Simulation summary

At the r2SCAN+rVV10 level, a 2D form of NiCl2 (space group P63mc, No. 186) (thickness 1 layer) shows an electron affinity χ of 4.92 eV.

At the HISS level, the (010) surface of MgZn4O5 (space group Immm) (6.4 Å film) shows an electron affinity χ of 2.62 eV. When Zn0.8Mg0.2O (P63mc) is measured, the electron affinity is 3.7 eV (film, UPS and UV-vis Tauc gap).

At the r2SCAN level, a 2D form of Ta2W2S7Se (space group Cm, No. 8) (layer count 2) (remark: doubtful) shows an electron affinity χ of 5.76 eV.

According to r2SCAN+rVV10, the (110) face of Rb3CrH6 (space group Fm-3m, No. 225) (film 9.3 angstroms in thickness) has an electron affinity χ of 1.61 eV.

According to PBEsol, the (010) face of Rb2PdO2 (space group Cmc21, No. 36) (film 16.8 angstroms in thickness) has an electron affinity χ of 1.54 eV.

At the PBEsol level, the (11-20) face of ScPbIO6 (space group P312, No. 149) (film 5.4 angstroms in thickness) shows an electron affinity χ of 5.04 eV.

At the TM level, a neutral Te vacancy in a sheet of WMoSe2Te2 (36-atom cell) (remark: doubtful) shows an electron affinity χ of 4.08 eV.

According to LDA, the (11-20) face of wurtzite CuH (film 7.1 angstroms in thickness) has an electron affinity χ of 4.05 eV.

According to r2SCAN+D3(BJ), a 2D form of CuP2BiSe6 (space group R-3, No. 148) (thickness 1 layer) (remark: doubtful) has an electron affinity χ of 4.23 eV.

At the r2SCAN level, the (100) face of ordered PbSe0.8Te0.2 (space group I4/mmm, No. 139) (film 8.7 angstroms in thickness) shows an electron affinity χ of 3.60 eV.

According to HSE06, a neutral sulfur antisite on the selenium site (site 5 of 5) in a sheet of TiSn4S5Se5 (30-site supercell) (remark: doubtful) has an electron affinity χ of 5.47 eV.

According to r2SCAN, the (110) face of Pb4SnS5 (space group I4/m, No. 87) (film 13.1 angstroms in thickness) has an electron affinity χ of 3.11 eV.

At the vdW-DF-C09 level, a 2D form of ordered GaSe0.5S0.5 (space group R3m, No. 160) (thickness 1 layer) (remark: doubtful) shows an electron affinity χ of 3.57 eV.

According to HSE12+SOC, a 2D form of Bi2Sb4S4Te5 (space group Cm, No. 8) (layer count 2) has an electron affinity χ of 4.92 eV.

At the PBEsol level, the (001) face of CsAgCl2 (space group Cmcm, No. 63) (film 5.5 angstroms in thickness) shows an electron affinity χ of 2.58 eV.

At the HISS+SOC level, the (100) face of CsRbH2Cl4 (space group I422, No. 97) (film 7.2 angstroms in thickness) shows an electron affinity χ of 1.33 eV.

According to OFR2, a sheet of SnS (space group Cmc21) (1 layer) has an electron affinity χ of 3.06 eV. Experimentally, SnS (Pnma) has an electron affinity of 3.65 eV (single crystal, 300 K, XPS and IPES).

According to PBEsol, the (100) face of ordered In0.8Ga0.2As (space group I-4m2, No. 119) (film 6.4 angstroms in thickness) has an electron affinity χ of 4.64 eV.

According to HISS+SOC, the (010) surface of BaMgF4 (space group Cmcm) (7.2 Å film) has an electron affinity χ of 0.95 eV.

At the BEEF-vdW level, the (100) face of Ag5F4Br (space group I4/m, No. 87) (film 11.7 angstroms in thickness) shows an electron affinity χ of 5.09 eV.

According to PBEsol, a film with its surfaces parallel to the (110) planes of Ta2S3 (~11 Å thick, outermost Ta replaced by Nb) has an electron affinity χ of 3.02 eV.

According to PBEsol, the (10-10) face of Rb2LiCrI6 (space group P-3m1, No. 164) (film 13.6 angstroms in thickness) has an electron affinity χ of 3.99 eV.

At the HSE12 level, a sheet of NbSe2I2 (space group C2/m) (1 layer) shows an electron affinity χ of 3.67 eV.

At the PBEsol level, the (10-10) face of NaClF2 (space group R-3m, No. 166) (film 6.5 angstroms in thickness) shows an electron affinity χ of 4.85 eV.